Lattice constant a, by material and method

AuSe (P63/mmc): calculated: PBE+D3(BJ) 4.089 Å | measured: 4.12 Å (diffraction)
SrAlSiH (P3m1): calculated: r2SCAN 4.215 Å; PBEsol 4.204 Å; HSE06 4.213 Å | measured: 4.214 Å (powder)
SrAu2Si2 (I4/mmm): calculated: PBEsol 4.388 Å; r2SCAN 4.427 Å | measured: 4.37 Å (ThCr2Si2 type, single crystal, X-ray diffraction)
RuFeCoSi (F-43m): calculated: LDA 5.664 Å; PBEsol 5.711 Å | measured: 5.77 Å (powder X-ray diffraction)
Lu4Rh7Ge6 (Im-3m): calculated: r2SCAN 8.258 Å | measured: 8.243 Å (U4Re7Si6 type); 8.244 Å (diffraction)
SrHI (P4/nmm): calculated: HSE06+D3 4.264 Å; PBE+D3(BJ) 4.303 Å | measured: 4.371 Å (diffraction)
tetragonal AgInS2: calculated: PBE0 5.911 Å; PBEsol 5.801 Å; r2SCAN 5.894 Å | measured: 5.828 Å (chalcopyrite, 298 K, low-temperature form); 5.82 Å (chalcopyrite, 298 K); 5.88 Å (chalcopyrite)
PuRh3 (Pm-3m): calculated: PBEsol 3.933 Å; r2SCAN 3.969 Å | measured: 4.042 Å (diffraction)
LiYbO2 (I41/amd): calculated: r2SCAN 4.342 Å | measured: 4.382 Å (tetragonal, stretched diamond Yb lattice, 1.5 K, neutron powder diffraction); 4.39 Å (tetragonal, α-LiFeO2 type, X-ray diffraction); 4.387 Å (single crystal, diffraction)
Ba2H3NO6 (P-62m): calculated: PBEsol 6.891 Å; r2SCAN 6.933 Å; PBE 7.028 Å | measured: 6.907 Å (single crystal, single-crystal X-ray diffraction)
YHg2 (P6/mmm): calculated: r2SCAN 4.857 Å | measured: 4.771 Å (diffraction)
CePdGa6 (P4/mmm): calculated: PBE 4.387 Å; r2SCAN 4.346 Å; PBEsol 4.313 Å | measured: 4.345 Å (layered tetragonal, single crystal X-ray diffraction); 4.35 Å (single crystal, single-crystal X-ray diffraction)
TaCo3 (R-3m): calculated: PBEsol 5.089 Å; PBE 5.154 Å; r2SCAN 5.109 Å | measured: 5.186 Å (diffraction)
Pd3P2S8 (P-3m1): calculated: HSE06 7.192 Å; LDA 6.731 Å; r2SCAN 7.057 Å | measured: 6.836 Å (diffraction)
P3-NaVS2: calculated: PBE 3.57 Å | measured: 3.346 Å (diffraction)
chalcopyrite AgInTe2: calculated: PBE0 6.526 Å; LDA 6.354 Å; HSE06 6.533 Å | measured: 6.42 Å (chalcopyrite, 298 K); 6.46 Å; 6.43 Å (chalcopyrite)